Simulation summary

## r-BN (R3m, No. 160), sheet, number of layers: 1
rev-vdW-DF2 results
formation energy from the elements: -1.31 eV/atom

## ZrTiSi4 (P21/m)
PET-MAD-S 1.6 (machine-learned potential) results
formation energy from the elements: -0.59 eV/atom

## HgZn2Te3 (P3m1, No. 156)
PET-OMat-S+D3(BJ) (machine-learned potential) results
formation energy from the elements: -0.27 eV/atom

## ordered W0.5Mo0.5Te2, sheet
PET-OMAD-S (machine-learned potential) results
formation energy from the elements: -0.14 eV/atom

## ordered SbSn0.25Ge1.75 (P2, No. 3)
PET-OMAD-S (machine-learned potential) results
formation energy from the elements: 0.16 eV/atom

## CdCl2 (R-3m, No. 166), sheet, number of layers: 1
PET-OMAD-S+D3(BJ) (machine-learned potential) results
formation energy from the elements: -1.10 eV/atom

## ordered Zn0.5Cd0.5S0.25Se0.25Te0.5 (Pmm2, No. 25)
DFT-PBE results
formation energy from the elements: -0.53 eV/atom

## AsP (Cmc21)
PBE+D3(BJ) results
formation energy from the elements: 0.07 eV/atom

## InAlCTe (R3m)
DFT-PBE results
remark: doubtful: it includes the strain energy of another functional's geometry
formation energy from the elements: 0.34 eV/atom

## Sc3In2GaN6 (C2/m)
DFT-PBE results
formation energy from the elements: -0.75 eV/atom

## Na5ReO6 (C2/m, No. 12)
DFT-PBE results
remark: doubtful: it includes the strain energy of another functional's geometry
formation energy from the elements: -1.72 eV/atom

## GeSb2S2Te2 (R3m, No. 160)
PET-OMAD-S (machine-learned potential) results
remark: doubtful: it includes the strain energy of another functional's geometry
formation energy from the elements: -0.13 eV/atom

## K2RbBi (Fm-3m)
r2SCAN+D3(BJ) results
remark: doubtful: it includes the strain energy of another functional's geometry
formation energy from the elements: -0.54 eV/atom

## WZ AlAs
PET-OMat-S (machine-learned potential) results
formation energy from the elements: -0.48 eV/atom
observed: AlAs (F-43m): formation enthalpy -27.8 kcal/mol, or -0.603 eV/atom (298 K)

## NbWMoS6 (Cm, No. 8)
PBE+D3(BJ) results
formation energy from the elements: -1.06 eV/atom

## Ca3Ag3SbP2 (P-62m, No. 189)
DFT-r2SCAN results
formation energy from the elements: -0.83 eV/atom

## LuTaO4 (P2/c, No. 13)
DFT-PBE results
formation energy from the elements: -3.29 eV/atom

## Sb2NbVO10 (Pm, No. 6)
SCAN results
remark: doubtful: it includes the strain energy of another functional's geometry
formation energy from the elements: -1.86 eV/atom

## Pt4O4Se3S (P3m1, No. 156)
DFT (LDA) results
remark: doubtful: it includes the strain energy of another functional's geometry
formation energy from the elements: -0.44 eV/atom

## ordered Sn0.5Si0.5O2 (P2_1, No. 4)
DFT-PBEsol results
remark: doubtful: it includes the strain energy of another functional's geometry
formation energy from the elements: -2.04 eV/atom

## YInGaAlN4 (Cm, No. 8)
PET-OMAD-S (machine-learned potential) results
formation energy from the elements: -0.78 eV/atom

## BTaO4 (I41/amd)
DFT-PBE results
remark: doubtful: it includes the strain energy of another functional's geometry
formation energy from the elements: -2.70 eV/atom

## Cs4LiAgV2O8 (Cm)
DFT-PBE results
remark: doubtful: it includes the strain energy of another functional's geometry
formation energy from the elements: -2.02 eV/atom

## ilmenite-type MgTiO3
revPBE results
remark: doubtful: it includes the strain energy of another functional's geometry
formation energy from the elements: -2.80 eV/atom
observed: formation enthalpy -1570 kJ/mol, or -3.26 eV/atom (298 K, Kubaschewski's thermochemical tables)